When intermetallic Mg2NiAu3Zn10 in Cm is calculated with PET-OMat-S (machine-learned potential), the atomic volume is 16 A^3/atom.

When intermetallic NbCo2 in P63/mmc (+0.8% biaxial strain in the (0001) plane) is calculated with PET-OMat-S (machine-learned potential), the atomic volume is 13 A^3/atom. As measured, unstrained NbCo2 (Fd-3m) has a volume of 12.95 Å³/atom (diffraction).